Calculated properties

Compound	Symmetry	Functional	D(E) averaged from about 0.2 eV below to about 0.2 eV above EF [states/eV per atom]	Fermi velocity averaged over the Fermi surface [10⁵ m/s]	Spin polarization near EF [%]	Maximum site-projected spin moment [μ_B]	experiment
O3-NaNiO2	R-3m	RPBE	0.538	1.345	100	0.786	NaNiO2 (monoclinic Jahn-Teller distorted layered structure, C2/m): ordered moment = 1 μB (powder, for Ni, neutron diffraction)